Computed values

compound, symmetry, system, lab value, theory, remark, result
GeSi3C4, P3m1, +0.75% uniaxial strain along [0001], -, DFT (PBEsol), -, mean transverse normal strain -0.073 %
wurtzite AlN, P63mc, -, "band gap 6.28 eV (wurtzite, 300 K)", GW (G₀W₀@LDA), -, calculated band gap Eg 5.66 eV
Ca2GeO4, P21/c, -, -, DFT (PBEsol), -, d_min(Ca–any atom) 2.283 angstrom
MgNiO2, "C2/m, no. 12", -, -, PET-OMat-S (machine-learned potential), -, softest optical mode frequency at q = 0 (negative if unstable) 159.7 cm⁻¹
Sr2MgB2O6, C2/m, -, "optical gap 7.21 eV (single crystal, UV cut-off edge in transmission)", DFT (PBE), -, calculated band gap Eg 4.81 eV
LiO2Sb, "P4mm, no. 99", -, -, rev-vdW-DF2, -, softest optical mode frequency at q = 0 (negative if unstable) 246.7 cm⁻¹
NbSe3TeW, "P3m1, no. 156", "+2% uniaxial deformation along [1-100], cell otherwise fixed", -, rev-vdW-DF2, -, mean density of states in a window of roughly ±0.2 eV centred on EF 0.543 states/eV per atom; strain energy Es 3.791 meV per atom; uniaxial tensile stress (negative in compression) 2.865 GPa
SeSn, "Cmcm, no. 63", -1.5% [100] uniaxial strain, "unstrained SeSn (orthorhombic, Pnma): smallest direct gap 1.2 eV (300 K)", DFT (r2SCAN), -, calculated direct band gap 0.724 eV
CoP, "P63/mmc, no. 194", -, "CoP (orthorhombic, Pnma): formation enthalpy -30 kcal/mol (298 K)", LAK, doubtful: it includes the strain energy of another functional's geometry, formation energy -0.18 eV per atom
O6PbSrTi2, "P4/mmm, no. 123", -, -, DFT (PBEsol), doubtful, electron effective mass 0.61 mₑ
AlInPSb, "Pmm2, no. 25", -1% equibiaxial strain in (001), -, DFT (PBE), -, mean atomic volume 27.5 A^3/atom
Co2NbRu, "Pmm2, no. 25", +0.5% [100] uniaxial strain, -, DFT (PBEsol), -, mean density of states in a window of roughly ±0.4 eV centred on EF 1.073 states/eV per atom; strain energy Es 0.164 meV per atom; uniaxial tensile stress (negative in compression) 1.113 GPa
MoO6W, "Pmma, no. 51", -2% equibiaxial strain in (100), -, DFT (PBE), -, a-axis lattice constant 7.559 angstrom; b 7.388 angstrom; unit-cell edge length c 3.986 angstrom; theoretical density 5.607 g/cm3; average distance from each atom to its closest neighbor 1.815 angstrom; smallest first-neighbour distance of oxygen 1.717 angstrom
AlN2Sc, "Fd-3m, no. 227", -, -, MACE-MPA-0 (machine-learned potential), -, energy relative to the ordered P4/mmm structure -129.5 meV per atom
CNi2S2Te, "P21, no. 4", +1% equibiaxial strain in (001), -, DFT (PBE), -, a-axis lattice constant 5.403 angstrom; b 6.000 angstrom; unit-cell edge length c 5.965 angstrom; theoretical density 5.532 g/cm3; average distance from each atom to its closest neighbor 2.031 angstrom; longest C–X distance (X = first-shell neighbor) 2.100 angstrom
N4NbTa3, "P3m1, no. 156", -, -, DFT (r2SCAN), -, mean density of states in a window of roughly ±0.2 eV centred on EF 0.193 states/eV per atom
F6FeK2Mg, "Cmmm, no. 65", -, -, PBE+U, -, formation energy -3.19 eV per atom
NTi, -, cell parameters taken from HfN, "unstrained NTi (Fm-3m): shear modulus 173 GPa (Brillouin scattering), Young's modulus 450 GPa (298 K); unstrained NTi (cubic, Fm-3m): C11 631 GPa, C12 165 GPa", DFT-LDA, -, mean density of states in a window of roughly ±0.2 eV centred on EF 0.529 states/eV per atom; average band velocity magnitude at EF 5.906 10⁵ m/s; Voigt–Reuss–Hill shear modulus 111.8 GPa; E_VRH 255.4 GPa; C11 225.7 GPa; C12 65.88 GPa
CdK4P2, "R-3m, no. 166", -1.6% [11-20] uniaxial strain, -, DFT (PBEsol), doubtful, static dielectric constant κ 8.4
O6ReScSr2, "Fm-3m, no. 225", +2.25% equibiaxial strain in (001), -, DFT (PBEsol), doubtful, spin polarisation of the electronic states near the Fermi level 26.32 %; maximum site-projected spin moment 0.529 Bohr magnetons
SSeTeZn3, "P3m1, no. 156", -, -, MACE-MPA-0 (machine-learned potential), -, bulk modulus B 51 GPa
AlAsGaSb, "P3m1, no. 156", -, -, DFT (r2SCAN), -, C33 137.1 GPa; C44 31.34 GPa; Poisson's ratio (Voigt–Reuss–Hill average) 0.246; empirical-model Hv 5.888 GPa; longitudinal wave speed cL in a polycrystal 4.952 km s⁻¹; polycrystalline shear wave velocity 2.876 km s⁻¹
Br6PbRb2Zn, "P4/mmm, no. 123", pressurized to 1.5 GPa, -, PET-MAD-S 1.6 (machine-learned potential), -, mean atomic volume 33.6 A^3/atom
InGa2AlAs4, P-4m2, "-3.6% uniaxial strain along [100], other dimensions held", -, PW91, doubtful: the gap is so narrow that the bands may be inverted, electron effective mass 0.03 mₑ
Mg4HfSnO8, C2/m, -, -, DFT (PBEsol), -, electron effective mass 0.36 mₑ
B4N3P, "Cm, no. 8", -, -, DFT (r2SCAN), -, electron effective mass 0.43 mₑ
As2Ba2MnO9, "P21/m, no. 11", -, -, PBE+U, -, mean atomic volume 15.6 A^3/atom
Cl4CoLi2, "Cmmm, no. 65", -, "ordered moment 2.19 μB (for Co, in a crystal that orders only below 7 K, at 3.5 K, by neutron diffraction, on a powder)", DFT-LDA, -, maximum site-projected spin moment 2.465 Bohr magnetons
MgLuIn3Tl3, P-4m2, "+1% biaxial strain in the (001) plane, other dimensions held", -, DFT (PBEsol), -, mean density of states in a window of roughly ±0.2 eV centred on EF 0.533 states/eV per atom; strain energy Es 1.636 meV per atom; avg. in-plane stress (+ = tension) 0.984 GPa
IrO4W, "Cmmm, no. 65", pressurized to 5 GPa, -, DFT (PBEsol), -, a-axis lattice constant 6.484 angstrom; b 6.631 angstrom; unit-cell edge length c 2.990 angstrom; theoretical density 11.37 g/cm3; average distance from each atom to its closest neighbor 1.951 angstrom; average distance from the Ir site to its 6 nearest neighbors 1.993 angstrom
fcc In, -, -, -, optB88-vdW, doubtful: it includes the strain energy of another functional's geometry, structural energy difference ΔE relative to the bcc phase -6.65 meV per atom
Pd, -, -, "shear modulus 43 GPa (polycrystal), Young's modulus 115 GPa (fcc, 293 K, static), C11 227.1 GPa (single crystal, 300 K), C12 176.1 GPa (0 K, low-temperature limit)", AM05, -, mean density of states in a window of roughly ±0.2 eV centred on EF 2.147 states/eV per atom; average band velocity magnitude at EF 2.981 10⁵ m/s; Voigt–Reuss–Hill shear modulus 55.80 GPa; E_VRH 153.6 GPa; C11 250.2 GPa; C12 186.2 GPa